According to LDA, a (10-10)-oriented surface of BaPt3 (R-3m) (slab thickness = 3.9 Å) has a calculated band gap of 0.0 eV. At the HISS level, a (001)-oriented surface of Ba4In2O (I41/amd) (slab thickness = 7.6 Å) shows a calculated band gap of 0.0 eV. At the HSEsol level, a 2D form of ordered PtS1.5Se0.5 (C2/m) (1-layer) shows a calculated band gap of 2.3 eV. At the GGA-PBEsol level, a (110)-oriented surface of PtPd4 (I4/m) (slab thickness = 13.0 Å) shows a calculated band gap of 0.0 eV. At the GGA-PBEsol level, Mg4MnCd3S4Te4 (Cm) shows a calculated band gap of 1.1 eV. Measurements on bulk Ba2YTaO6 (Fm-3m) find a band gap of 4.6 eV (powder, diffuse reflectance). At the HSE06 level, a (100)-oriented surface of Ba2YTaO6 (I4/m) (slab thickness = 8.9 Å) shows a calculated band gap of 4.8 eV. According to r²SCAN, a (100)-oriented surface of Be4B (P4/nmm) (slab thickness = 10.0 Å) has a calculated band gap of 0.0 eV. At the HSE06+D3(BJ) level, TiSn4S9Se (Cm) (remark: doubtful: differences from other cells or methods may come from unequal k-meshes, smearings or other settings) shows a calculated band gap of 1.0 eV. According to HSE06, a (10-10)-oriented surface of BaY3Ru (P63/mmc) (slab thickness = 6.7 Å) has a calculated band gap of 0.0 eV. Experimentally, PbI2 (R-3m) has a band gap of 2.98 eV (film, 1 layer, scanning tunnelling spectroscopy). At the HSE12 level, a 2D form of PbI2 (P3m1) (2L) shows a calculated band gap of 3.4 eV. When BaTiO3 (tetragonal, P4mm) is measured, the band gap is 3.3 eV. According to HSE06, BaTiO3 (C2/c) has a calculated band gap of 5.9 eV. According to HISS, Ti6Ge2Pt (P-62m) has a calculated band gap of 0.0 eV. At the HISS level, a (100)-oriented surface of SrAu2ZnSn (I-4m2) (slab thickness = 6.6 Å) shows a calculated band gap of 0.0 eV. At the HSE06 level, the (001) surface of Cd2SSe (Pmmn) (7.8 Å film) shows a calculated band gap of 0.8 eV. According to HSE12, the (11-20) surface of Ti2Ru4PtAl3 (R3m) (6.4 Å film) has a calculated band gap of 0.0 eV. At the HSE06 level, a thin film exposing the (11-20) face of SrPtAs (~11 Å thick, indexed on the ordered crystal's axes, outermost Sr replaced by Na) shows a calculated band gap of 0.0 eV.